Crystal	Space group	Case	Theory	Remark	Top optical phonon [cm-1]	measured
BaRaCaWO₆	F4̄3m	-	PET-MAD-S 1.6 (machine-learned potential)	without LO-TO splitting	787	-
Na2LiInBr2Cl4	P1	+1.6% uniaxial strain along [100]	r²SCAN	without LO-TO splitting	268	-
SiGe₃	R3m	-	DFT-LDA	without LO-TO splitting	401	-
hexagonal MoP	-	+3% biaxial strain in the (11-20) plane, other dimensions held	DFT-LDA	without LO-TO splitting	386	unstrained MoP (P-6m2): highest zone-centre phonon 409 cm⁻¹ (single crystal, Raman at room temperature)
LiTaSe3	R3c	-	GGA-PBEsol	without LO-TO splitting	313	-
MgPbSe₂	Pmn2₁	-	HSE	without LO-TO splitting	252	-
CdZn₂Ga	P4/mmm	-	HISS	without LO-TO splitting	245	-
Ga₃AlP₂As₂	Fmm2	+1.8% shear strain between [010] and [001]	r²SCAN	without LO-TO splitting	418	-
Cd₅Hg₂S₆Se	Imm2	-	HSE	without LO-TO splitting	290	-
Cd₅S₂Te₃	Imm2	-	r²SCAN	without LO-TO splitting	262	-
W₂P₃	P6₃/mmc	-	r²SCAN+D3(BJ)	without LO-TO splitting	401	-
Li₄OBr₂	I4/mmm	+2.25% uniaxial strain along [110], other dimensions held	r²SCAN	without LO-TO splitting	529	-
PbYAgS₂Se	Cmcm	on the lattice of BaYAgS2Se	GGA-PBEsol	without LO-TO splitting	259	-
CsPbI₃	Cmcm	-	HSE	without LO-TO splitting	104	-
Ga2SiTe	I-42d	-2% uniaxial strain along [001]	GGA-PBEsol	without LO-TO splitting	401	-
HgIn4Sb4Se	R3m	-	GGA-PBEsol	without LO-TO splitting	201	-
InGa₂AlP₄	C2/m	-	GFN1-xTB (tight binding)	without LO-TO splitting	269	-
delafossite CuInO₂	R3̄m	-	r²SCAN	doubtful; without LO-TO splitting	671	highest zone-centre phonon 678 cm⁻¹ (3-layer polytype, powder, Raman)
MgTa₂O₆	C2/m	-	GGA-PBEsol	without LO-TO splitting	853	-
Al₄SbN₃	P2₁	-	GGA-PBEsol	without LO-TO splitting	891	-
IrAg₇	Fm3̄m	+3% biaxial strain in the (001) plane	r²SCAN	without LO-TO splitting	179	-
Ta₂MoIr	P4/mmm	-	HSE	doubtful: differences from other cells or methods may come from unequal k-meshes, smearings or other settings; without LO-TO splitting	249	-
Mo2GaC MAX phase	P63/mmc	-1% uniaxial strain along [1-100]	PET-OMat-S (machine-learned potential)	without LO-TO splitting	593	-
BaSr₅SSe₃Te₂	Cm	-	r²SCAN	without LO-TO splitting	193	-
CsRb₂Au₃Bi₂	R3̄m	-	GGA-PBEsol	without LO-TO splitting	160	-
15R-SiC	R3m	+1.6% biaxial strain in the (11-20) plane	GGA-PBEsol	without LO-TO splitting	890	unstrained SiC (15R, R3m): highest zone-centre phonon 965 cm⁻¹ (Raman)
Ba₃Sc₂Cu₂O₅S₂	I4/mmm	-2.25% uniaxial strain along [001]	r²SCAN	without LO-TO splitting	731	-
NbAs	I4₁md	+1% biaxial strain in the (110) plane	vdW-DF3-opt2	without LO-TO splitting	265	NbAs (I41md): highest zone-centre phonon 268 cm⁻¹ (at room temperature, by Raman spectroscopy, on a single crystal)
K2NiF4-type Ca2SiO4	I4/mmm	+2% biaxial strain in the (100) plane, other dimensions held	PET-OMat-S (machine-learned potential)	without LO-TO splitting	688	-
Mg₂CdHgS₃Se	Pm	-	GGA-PBEsol	without LO-TO splitting	344	-
MgCu₂SnTe₄	P4̄2m	-	r²SCAN	without LO-TO splitting	281	-
zincblende CdSe	F4̄3m	+3% uniaxial strain along [110], other dimensions held	optB86b-vdW	without LO-TO splitting	156	unstrained CdSe (zincblende, F-43m): zone-centre TO phonon 169 cm⁻¹ (300 K)